Sr3SiO5 (P4/ncc): theory against experiment

### Volume
| source | value | notes |
|---|---|---|
| expt. | 14.44 Å³/atom | diffraction |
| expt. | 14.32 Å³/atom | diffraction |
| r2SCAN | 14.5 Å³/atom | calculated |
| HSE06 | 14.78 Å³/atom | calculated |
| r²SCAN0 | 14.3 Å³/atom | calculated |
| PBEsol | 14.32 Å³/atom | calculated |
| r²SCAN+rVV10 | 14.18 Å³/atom | calculated |

### Lattice constant a
| source | value | notes |
|---|---|---|
| expt. | 6.951 Å | diffraction |
| expt. | 6.952 Å | diffraction |
| expt. | 6.934 Å | diffraction |
| r2SCAN | 6.957 Å | calculated |
| HSE06 | 7.036 Å | calculated |

### Lattice constant c
| source | value | notes |
|---|---|---|
| expt. | 10.72 Å | diffraction |
| expt. | 10.76 Å | diffraction |
| r2SCAN | 10.79 Å | calculated |
| HSE06 | 10.74 Å | calculated |